First-principles data

Compound; Symmetry; Functional; Shear modulus μ [GPa]; Young's modulus of elasticity [GPa]; Poisson's ratio; Calculated density [g/cm3]; Modulus of hydrostatic compression [GPa]; Universal anisotropy index A^U; measured
MgRh₂RuO₆; R3, rhombohedral; r²SCAN; 83.3; 221; 0.33; 6.76; 215; 0.78; -
haydeeite (Cu₃Mg(OH)₆Cl₂); -; r2SCAN+rVV10; 29.0; 73.2; 0.26; 3.39; 49.3; 0.52; -
C₇H₉CuNO₇P₂; P1̄, triclinic; r2SCAN+rVV10; 16.9; 43.2; 0.28; 2.35; 27.1; 2.3; -
Ba₂BiFeSe₅; Pnma, orthorhombic; r2SCAN+rVV10; 17.8; 45.4; 0.27; 5.83; 32.1; 1.1; -
Cu2ZnSiSe4; I-42m; r²SCAN; 31.4; 82.3; 0.31; 5.27; 71.9; 0.75; Cu2ZnSiSe4 (orthorhombic, Pmn21): density 5.22 g/cm³ (experimental density)
Sr3CaMg2; P4/mmm; r²SCAN; 10.6; 26.6; 0.25; 2.36; 17.8; 1.9; -
Li₃Sr₃Ni₄N₄; Immm, orthorhombic; r²SCAN; 37.2; 95.9; 0.29; 4.08; 64.1; 3.9; -
Sr2Ni4SbAs3; P-4m2; r²SCAN; 42.1; 110; 0.31; 6.96; 96.2; 0.07; -
La₂Pd₄AgAl₃; P4̄m2, tetragonal; r²SCAN; 18.6; 52.5; 0.41; 7.38; 100; 1.0; -
scheelite-type AgIO₄; -; r²SCAN; 14.8; 40.6; 0.37; 5.82; 52.0; 0.13; density 5.57 g/cm³
Mg2TiSnO6; R3; r²SCAN; 100; 255; 0.27; 4.86; 182; 0.05; -
HfFeSn; P6̄2m, hexagonal; r²SCAN; 67.8; 172; 0.27; 11; 123; 0.37; -
CaY₃Pd₄; P4/mmm, tetragonal; r²SCAN; 32.2; 85.7; 0.33; 7.10; 85.0; 0.05; -
RuIrF₆; P312, trigonal; r²SCAN; 39.4; 106; 0.34; 7.15; 113; 1.2; -
Ag₄As; I4/m, tetragonal; r²SCAN; 19.9; 55.9; 0.40; 9.52; 97.4; 1.1; -
Cu₂ZnAl₂; Pmmn, orthorhombic; r²SCAN; 61.2; 156; 0.27; 5.69; 114; 0.71; -
T′-La₄Ni₃O₈; -; r2SCAN+U; 60.4; 159; 0.31; 6.87; 140; 1.6; bulk modulus 134 GPa (synchrotron powder XRD in a diamond anvil cell)
Ca₂LaSbO₆; Pc, monoclinic; r²SCAN; 65.9; 170; 0.29; 5.31; 134; 0.19; -
RhCuZn2; P4/mmm; r²SCAN; 71.5; 188; 0.31; 9.58; 167; 1.1; -
CaGa2Ge2; P-3m1; r²SCAN; 14.4; 39.9; 0.38; 4.98; 56.9; 11; -
Cu₂NiS₃; Cc, monoclinic; r²SCAN; 25.3; 69.4; 0.37; 4.61; 89.6; 0.93; -
elpasolite Rb₂NaCrF₆; -; r2SCAN+U; 29.2; 73.1; 0.25; 4.04; 48.9; 0.02; -
La₄SnPS₂; P2/m, monoclinic; r2SCAN+rVV10; 39.5; 99.7; 0.26; 5.61; 69.6; 1.3; -
CaYRh₄; F4̄3m, cubic; r²SCAN; 61.8; 163; 0.32; 8.52; 153; 0.24; -